First-principles data

- trigonal ordered AlSe0.75S0.25 (P3m1, #156), lattice parameters set to Ga4Se3S values: PBE+D3(BJ) calculated smallest valence-to-conduction band gap at the same k-point 1.896 eV
- Sn3GeS2Se6 (P-3m1), -1.6% biaxial strain in the (0001) plane: PBE+D3(BJ) lattice parameter along the a axis 3.682 Å, unit-cell parameter c 24.09 Å, theoretical density 5.674 g/cm3, average nearest-neighbor distance 2.640 Å, smallest first-neighbour distance of selenium 2.595 Å, longest Se–X distance (X = first-shell neighbor) 2.690 Å
- trigonal SnHfSSe3 (P3m1, #156): PBE+D3(BJ) volume 24.4 Å3/atom
- ZrGeO4 (Cmmm): HSE03 calculated band gap 2.82 eV
- cubic ordered AlSb0.75As0.25 (P-43m, #215): WC calculated smallest valence-to-conduction band gap at the same k-point 0.781 eV
- tetragonal Sn2Pb3O7 (I4/mmm, #139), at a pressure of 5 GPa: GGA-PBEsol lattice parameter along the a axis 4.032 Å, unit-cell parameter c 20.60 Å, theoretical density 9.627 g/cm3, average nearest-neighbor distance 2.146 Å, smallest first-neighbour distance of oxygen 2.017 Å, longest O–X distance (X = first-shell neighbor) 2.052 Å
- orthorhombic BiSrO2I (Cmcm, #63), ε_[100] = -0.5%, uniaxial: GGA-PBEsol reciprocal of the direction-averaged inverse hole effective mass 1.652 m₀, elastic strain energy 0.149 meV per atom, σ (uniaxial, tension positive) -0.460 GPa
- chalcopyrite InCuSe2 (I-42d, #122), ε_[001] = -1%, uniaxial: GGA-PBE volume 25.3 Å3/atom [measured: unstrained InCuSe2 (I-42d): volume 24.24 Å³/atom (diffraction)]
- cubic FeVSb (F-43m, #216): WC volume 15.9 Å3/atom
- tetragonal AlY3N4 (I4/mmm, #139), Immm ordering, 50% unlike pairs: PET-MAD-S 1.6 (machine-learned potential) energy difference ΔE with respect to the Cmmm ordered configuration -2.108 meV per atom
- tetragonal Zr2SrBaO6 (P4/mmm, #123), at a pressure of 12 GPa: MACE-MPA-0+D3(BJ) (machine-learned potential) volume 13.9 Å3/atom
- ScNiSb (F-43m), on the lattice of YNiSb: GGA-PBE (remark: doubtful: the gap is so narrow that the bands may be inverted) electron effective mass m* 0.91 m₀
- Al2TaBiO8 (P2): r2SCAN+rVV10 calculated smallest valence-to-conduction band gap at the same k-point 2.058 eV
- Au: LDA near-Fermi-level density of states (DOS, window half-width ≈ 0.2 eV) 0.272 states/eV per atom, Fermi-surface average of v_F 13.88 10⁵ m/s, arithmetic mean of the Voigt and Reuss shear moduli 31.06 GPa, Young's modulus (Voigt–Reuss–Hill average) 88.39 GPa, elastic constant C11 208.4 GPa, elastic constant C12 182.6 GPa [measured: shear modulus 28 GPa (hard), Young's modulus 80 GPa, C11 186 GPa (fcc, single crystal, 298 K), C12 159 GPa (fcc)]
- InAs, shear strain of +4.5% between the [001] and [110] directions: PET-OMat-S (machine-learned potential) minimum optical phonon frequency ω_min at the Γ point (imaginary modes negative) 194.3 cm⁻¹
- trigonal Sn4C9Si3 (P3m1, #156): MACE-MPA-0 (machine-learned potential) formation energy per atom 0.90 eV atom⁻¹
- tetragonal ordered Zr0.75Hf0.25O2 (P-4m2, #115), (001) in-plane biaxial strain of +1.5%: GGA-PBE volume 11.7 Å3/atom
- B2 AgSc (Pm-3m, #221): MS2 near-Fermi-level density of states (DOS, window half-width ≈ 0.2 eV) 0.724 states/eV per atom
- InN, (0001) in-plane biaxial strain of +0.5%: GFN1-xTB (tight binding) elastic strain energy 0.368 meV per atom, half-trace of the in-plane stress tensor (compression negative) 0.674 GPa
- tetragonal La3Si2N3O4 (I-4m2, #119): r²SCAN theoretical density 6.737 g/cm3, average nearest-neighbor distance 2.098 Å, lattice parameter along the a axis 3.661 Å, unit-cell parameter c 21.29 Å, Si-site bond length averaged over the 5 nearest neighbours 1.833 Å
- VOBr, sheet, +2% biaxial strain in its plane: optB86b-vdW+U magnetic moment 0.67 μ_B/atom
- cubic V4ZnCdO8 (F-43m, #216): LDA lattice parameter along the a axis 8.292 Å, theoretical density 5.935 g/cm3, average nearest-neighbor distance 1.949 Å
- monoclinic MgSiO3 (Cm, #8), +1.5% equibiaxial strain in (100), other strain components zero: rigid-ion Morse (force field) elastic strain energy 4.394 meV per atom, half-trace of the in-plane stress tensor (compression negative) 4.463 GPa
- orthorhombic InOF (Fddd, #70), shear strain of +4.5% between the [100] and [010] directions: GGA-PBEsol elastic strain energy 5.728 meV per atom, shear component of the stress tensor 3.236 GPa
- tetragonal Ca6N2PAs (P4/mmm, #123): PET-OMat-S (machine-learned potential) elastic constant C44 48.71 GPa
- cubic ZrMg4N4 (P-43m, #215), (001) in-plane biaxial strain of +1.5%: GGA-PBE (remark: without LO-TO splitting) highest Γ-point phonon frequency 628 cm⁻¹
- cubic Ga16Ni7Ti6 (Fm-3m, #225): GGA-PBEsol calculated band gap 0.00 eV
- trigonal SnHfS4 (P-3m1, #164), at a pressure of 1 GPa: GLLB-SC electron effective mass m* 0.46 m₀
- B1 MgSe: LDA volume 20.2 Å3/atom
- rhombohedral Au2Sr3 (R-3, #148): GGA-PBE lattice parameter along the a axis 9.721 Å, unit-cell parameter c 18.62 Å, theoretical density 6.440 g/cm3, average nearest-neighbor distance 3.231 Å, smallest first-neighbour distance of gold 3.224 Å, longest Au–X distance (X = first-shell neighbor) 3.656 Å [measured: a = 9.604, c = 18.36 Å (diffraction)]
- tetragonal ordered In0.75Ga0.25Te (I-42m, #121): MACE-MPA-0 (machine-learned potential) minimum optical phonon frequency ω_min at the Γ point (imaginary modes negative) -25.50 cm⁻¹
- La2ScFeO6 (P4/mmm), at 3 GPa: GGA-PBE magnetic moment 0.23 μ_B/atom